Computed values

compound  space group  case  method  remark  result  measured
ordered MoSe0.75Te1.25  Pm, No. 6  +3% [010] uniaxial strain  rVV10  -  unit-cell parameter a 6.238 Å; lattice parameter b 3.568 Å; c-axis length 13.42 Å; theoretical density 6.999 g/cm3; average nearest-neighbor distance ⟨dNN⟩ 2.702 Å; minimum distance from Te to its nearest neighbors 2.737 Å  -
Pb2TiTaO6  Fm-3m, No. 225  P = 4 GPa  DFT (r2SCAN)  -  unit-cell parameter a 7.956 Å; theoretical density 9.748 g/cm3; average nearest-neighbor distance ⟨dNN⟩ 2.151 Å; average nearest-neighbor distance at the 6-coordinate Ta site 1.994 Å  -
Sc3AlB  Pm-3m, No. 221  P = 6 GPa  DFT (r2SCAN)  -  unit-cell parameter a 4.552 Å; theoretical density 3.039 g/cm3; average nearest-neighbor distance ⟨dNN⟩ 2.465 Å; average nearest-neighbor distance at the 12-coordinate Al site 3.219 Å  -
Hf2TiIrSi4  Pm  -  DFT (r2SCAN)  -  unit-cell parameter a 5.028 Å; lattice parameter b 3.783 Å; c-axis length 6.562 Å; theoretical density 9.444 g/cm3; average nearest-neighbor distance ⟨dNN⟩ 2.505 Å; β (conventional cell) 92.15 degrees  -
LuAlSn  Imma, No. 74  -  DFT-PBE  -  unit-cell parameter a 5.419 Å; lattice parameter b 6.253 Å; c-axis length 8.027 Å; theoretical density 7.830 g/cm3; average nearest-neighbor distance ⟨dNN⟩ 2.927 Å  -
CePtSi2  Cmcm, No. 63  -1% (100) biaxial strain  DFT-PBE  -  unit-cell parameter a 4.312 Å; lattice parameter b 16.56 Å; c-axis length 4.203 Å; theoretical density 8.662 g/cm3; average nearest-neighbor distance ⟨dNN⟩ 2.587 Å; minimum distance from Si to its nearest neighbors 2.394 Å  CePtSi2 (Cmcm): a = 4.288, b = 16.718, c = 4.238 Å (diffraction, on the paper's own axes)
ordered Cd0.2Zn0.8S  R3m, No. 160  -  DFT-PBEsol  -  unit-cell parameter a 3.843 Å; c-axis length 47.56 Å; theoretical density 4.377 g/cm3; average nearest-neighbor distance ⟨dNN⟩ 2.335 Å; minimum distance from Cd to its nearest neighbors 2.468 Å; maximum first-shell bond length around cadmium 2.508 Å  -
LiAuRe2O8  I-4, No. 82  -  DFT-PBEsol  -  unit-cell parameter a 5.384 Å; c-axis length 10.84 Å; theoretical density 7.442 g/cm3; average nearest-neighbor distance ⟨dNN⟩ 1.847 Å  -
ordered Hf0.25Ti0.75Si  Pm, No. 6  +0.5% (001) biaxial strain  DFT-PBEsol  -  unit-cell parameter a 5.061 Å; lattice parameter b 3.672 Å; c-axis length 6.536 Å; theoretical density 5.939 g/cm3; average nearest-neighbor distance ⟨dNN⟩ 2.499 Å; minimum distance from Ti to its nearest neighbors 2.549 Å  -
RePtS2Te2  Imm2  +1% biaxial strain in the (100) plane  DFT-PBEsol  -  unit-cell parameter a 6.874 Å; lattice parameter b 7.671 Å; c-axis length 10.67 Å; theoretical density 8.268 g/cm3; average nearest-neighbor distance ⟨dNN⟩ 2.459 Å; minimum distance from Re to its nearest neighbors 2.321 Å  -
HfZrSe4  I-4m2  -3% uniaxial strain along [001]  DFT-PBEsol  -  unit-cell parameter a 5.280 Å; c-axis length 10.60 Å; theoretical density 6.586 g/cm3; average nearest-neighbor distance ⟨dNN⟩ 2.628 Å; minimum distance from Zr to its nearest neighbors 2.640 Å; maximum first-shell bond length around zirconium 2.645 Å  -
Cu2HOI  Pnma, No. 62  P = 4 GPa  DFT-PBEsol  -  unit-cell parameter a 9.473 Å; lattice parameter b 4.944 Å; c-axis length 6.495 Å; theoretical density 5.917 g/cm3; average nearest-neighbor distance ⟨dNN⟩ 1.694 Å; minimum distance from O to its nearest neighbors 0.982 Å  -
Cu2MnPbTe4  I-42m, No. 121  P = 4 GPa  DFT-PBEsol  -  unit-cell parameter a 5.976 Å; c-axis length 11.99 Å; theoretical density 6.977 g/cm3; average nearest-neighbor distance ⟨dNN⟩ 2.548 Å; average nearest-neighbor distance at the 4-coordinate Pb site 2.913 Å  -
FeO  Fm-3m  -  DFT-PBEsol  -  unit-cell parameter a 4.241 Å; theoretical density 6.256 g/cm3; average nearest-neighbor distance ⟨dNN⟩ 2.121 Å; minimum distance from Fe to its nearest neighbors 2.121 Å; maximum first-shell bond length around iron 2.121 Å  a = 4.31 Å (wüstite, rock-salt, non-stoichiometric, iron-deficient), density = 5700 kg/m³ (cubic, 298 K)
Hf2Zr3N5  R-3m  +3% biaxial strain in the (0001) plane  DFT-PBE  -  unit-cell parameter a 3.330 Å; c-axis length 38.67 Å; theoretical density 9.400 g/cm3; average nearest-neighbor distance ⟨dNN⟩ 2.301 Å; minimum distance from Zr to its nearest neighbors 2.318 Å; maximum first-shell bond length around zirconium 2.347 Å  -
TaV2NbSi4  Pmmm, No. 47  P = 12 GPa  DFT-PBEsol  -  unit-cell parameter a 3.321 Å; lattice parameter b 4.268 Å; c-axis length 7.485 Å; theoretical density 7.641 g/cm3; average nearest-neighbor distance ⟨dNN⟩ 2.501 Å; minimum distance from Si to its nearest neighbors 2.498 Å  -
CdZnSn2O6  R3  -  DFT-PBE  -  unit-cell parameter a 5.478 Å; c-axis length 14.70 Å; theoretical density 6.665 g/cm3; average nearest-neighbor distance ⟨dNN⟩ 2.088 Å; minimum distance from O to its nearest neighbors 2.063 Å; maximum first-shell bond length around oxygen 2.369 Å  -
WIrO4  Pmmm, No. 47  -  DFT-PBE  -  unit-cell parameter a 3.024 Å; lattice parameter b 6.690 Å; c-axis length 6.725 Å; theoretical density 10.74 g/cm3; average nearest-neighbor distance ⟨dNN⟩ 1.986 Å; minimum distance from W to its nearest neighbors 1.949 Å  -
Al2SbAs  P-4m2  P-4m2 order  DFT-PBEsol  -  unit-cell parameter a 4.188 Å; c-axis length 5.931 Å; theoretical density 4.002 g/cm3; average nearest-neighbor distance ⟨dNN⟩ 2.534 Å  -
LiC  Immm, No. 71  +3% (001) biaxial strain  DFT-PBEsol  -  unit-cell parameter a 3.695 Å; lattice parameter b 4.976 Å; c-axis length 5.285 Å; theoretical density 1.295 g/cm3; average nearest-neighbor distance ⟨dNN⟩ 1.754 Å; minimum distance from Li to its nearest neighbors 2.246 Å  LiC (Immm): a = 3.652, b = 4.831, c = 5.434 Å (diffraction, on the paper's own axes); unstrained LiC (orthorhombic, Immm): density = 1.3 g/cm³
rutile SnO2  P42/mnm  -1.5% biaxial strain in the (001) plane  DFT-PBE  -  unit-cell parameter a 4.748 Å; c-axis length 3.272 Å; theoretical density 6.785 g/cm3; average nearest-neighbor distance ⟨dNN⟩ 2.059 Å; minimum distance from O to its nearest neighbors 2.059 Å; maximum first-shell bond length around oxygen 2.088 Å  unstrained SnO2 (P42/mnm): a = 4.737, c = 3.186 Å (powder, Guinier X-ray diffraction), density = 6.95 g/cm³ (298 K)
HfZrTiSe6  R3  -  PBE+D3(BJ)  -  unit-cell parameter a 6.323 Å; c-axis length 17.95 Å; theoretical density 6.342 g/cm3; average nearest-neighbor distance ⟨dNN⟩ 2.597 Å  -
ordered Hf0.25Zr0.75O2  P-4m2, No. 115  -0.8% (001) biaxial strain  DFT-PBEsol  -  unit-cell parameter a 3.551 Å; c-axis length 10.38 Å; theoretical density 7.364 g/cm3; average nearest-neighbor distance ⟨dNN⟩ 2.064 Å; minimum distance from Zr to its nearest neighbors 2.065 Å; maximum first-shell bond length around zirconium 2.067 Å  -
SrBaHf2O6  P4/mmm, No. 123  -1.5% [110] uniaxial strain  DFT (LDA)  -  unit-cell parameter a 4.073 Å; c-axis length 8.195 Å; theoretical density 8.284 g/cm3; average nearest-neighbor distance ⟨dNN⟩ 2.199 Å; minimum distance from Sr to its nearest neighbors 2.849 Å; maximum first-shell bond length around strontium 2.910 Å  -
Cd3ZnS2Se2  I4/mmm  -  DFT-PBE  -  unit-cell parameter a 5.536 Å; c-axis length 11.11 Å; theoretical density 6.090 g/cm3; average nearest-neighbor distance ⟨dNN⟩ 2.692 Å  -
NaPbAs  P4/nmm, No. 129  -  DFT-PBEsol  doubtful  unit-cell parameter a 4.976 Å; c-axis length 7.180 Å  -
BaZrO2  R3m, No. 160  -2% [0001] uniaxial strain  DFT-PBE  -  unit-cell parameter a 3.756 Å; c-axis length 20.33 Å; theoretical density 5.227 g/cm3; average nearest-neighbor distance ⟨dNN⟩ 2.180 Å; minimum distance from Ba to its nearest neighbors 2.627 Å; maximum first-shell bond length around barium 2.627 Å  -
PtCuSn2  Pnnm, No. 58  +1.5% (001) biaxial strain  DFT-PBE  -  unit-cell parameter a 5.374 Å; lattice parameter b 7.216 Å; c-axis length 4.181 Å; theoretical density 10.16 g/cm3; average nearest-neighbor distance ⟨dNN⟩ 2.704 Å; minimum distance from Pt to its nearest neighbors 2.687 Å  -
NiZn5O6  P3m1  +2% biaxial strain in the (0001) plane  DFT-PBEsol  -  unit-cell parameter a 3.290 Å; c-axis length 15.22 Å; theoretical density 5.605 g/cm3; average nearest-neighbor distance ⟨dNN⟩ 1.973 Å; minimum distance from Zn to its nearest neighbors 1.980 Å; maximum first-shell bond length around zinc 2.005 Å  -
Ca3LuNiO6  R-3c  -  PBE+U  -  unit-cell parameter a 9.328 Å; c-axis length 10.90 Å  -
NaAgH2S2  Pccm  -  DFT-PBE  -  unit-cell parameter a 5.397 Å; lattice parameter b 6.404 Å; c-axis length 7.155 Å; theoretical density 2.646 g/cm3; average nearest-neighbor distance ⟨dNN⟩ 1.821 Å  -
MnCoAsBr  P3m1, No. 156  P = 4 GPa  DFT-PBEsol  -  unit-cell parameter a 3.414 Å; c-axis length 6.076 Å; theoretical density 7.274 g/cm3; average nearest-neighbor distance ⟨dNN⟩ 2.406 Å  -